Q: What does DFT-PBEsol give for an Au dopant on a Co site in CoAl₆ (I4/mmm, no. 139) (1/5 substitution)?
A: The DOS within ~0.4 eV of EF is 0.433 states/eV per atom.

Q: What does DFT-PBEsol give for the NiSn (100) surface (Pnma, no. 62) (8.8-Å-thick slab)?
A: The E_surf is 1.37 J m-2.

Task: estimate the r2SCAN+D3(BJ)-ATM result for a neutral S-on-Au antisite (site 1 of 2) in Au2SnS3 (Cc) (36-atom cell, from the pure elements) (remark: doubtful: it includes the strain energy of another functional's geometry).
Answer: ΔEf 1.40 eV

Task: estimate the MACE-MPA-0+D3(BJ) (machine-learned potential) result for the Zn₂NCl (010) surface (Pna2₁, no. 33) (10.9-Å-thick slab).
Answer: E_surf 0.91 J m-2

Task: estimate the PET-OMat-S (machine-learned potential) result for a P dopant on a Te site (site 1 of 2) in Cu₄SeTe₃ (P6̄m2, no. 187) (1/12 substitution).
Answer: ΔE_sub 0.33 eV

Task: estimate the mBJ result for a neutral vacant Zr site in HfZrO₄ (P4̄m2, no. 115) (48 atoms per supercell).
Answer: total spin magnetic moment of the cell 4 μB and largest on-site spin moment 0.771 μB

Q: What does GLLB-SC give for a Ge dopant on a Sn site in Mg₂SnSiN₄ (I4̄, no. 82) (1/4 substitution)?
A: The calculated widest band gap in the vicinity of the Fermi level is 4.261 eV and the calculated E_LUMO − E_HOMO is 4.261 eV.

Task: estimate the SevenNet-0 (machine-learned potential) result for the CoRhAl₂ (110) surface (P4/mmm, no. 123) (4.2-Å-thick slab).
Answer: E_surf 2.06 J m-2

Task: estimate the DFT (LDA) result for TiVCo₂Si₂ (P2₁/m, no. 11).
Answer: enthalpy of formation -0.81 eV/atom

Q: What does DFT-PBEsol give for a Sr dopant on a Na site in NaI (I4/mmm, no. 139) (-1.2% biaxial strain in the (001) plane, 1/16 doping)?
A: The cell length a is 4.466 Å, the lattice constant c is 6.593 Å, the mean distance between the dopant and its 6 nearest neighbours is 3.224 Å and the volume change per atom is 2.427 %.

Q: What does MS2 give for the β-Si₃N₄ (0001) surface (7.3-Å-thick slab)?
A: The VBM depth below vacuum is 5.86 eV.

Q: What does DFT-PBEsol give for In₄PSbAs₂ (Pmm2, no. 25)?
A: The average volume per atom is 29.0 Å3/atom.

Task: estimate the PBE+D3(BJ) result for a Cl dopant on a Se site (3-fold site) in Sb₂Se₃ (Pnma, no. 62) (1/24 substitution).
Answer: cell length a 11.60 Å, cell length b 4.016 Å, lattice constant c 11.34 Å, mean distance between the dopant and its 3 nearest neighbours 2.908 Å and volume change per atom 0.296 %

Q: What does DFT-PBEsol give for the HgGeSe₂ (100) surface (Pmn2₁, no. 31) (3.9-Å-thick slab)?
A: The E_vac − E_CBM is 5.28 eV.

Task: estimate the DFT-PBEsol result for a (101̄0) slab of silver subfluoride (Ag₂F) (P3̄m1, no. 164) (12.7-Å-thick slab).
Answer: calculated energy band gap 0.00 eV
In the lab, bulk Ag2F (hexagonal, P-3m1) shows a band gap of 0 eV (a metal, no gap).

Task: estimate the HSE06@PBE result for a 2D sheet of orthorhombic SnSe (Pnma, no. 62) (N = 2 layers).
Answer: E_vac − E_CBM 3.37 eV
When SnSe (orthorhombic (GeS-type, Pnma)) is measured, the electron affinity is 4.03 eV ((100) face, photoemission plus optical absorption).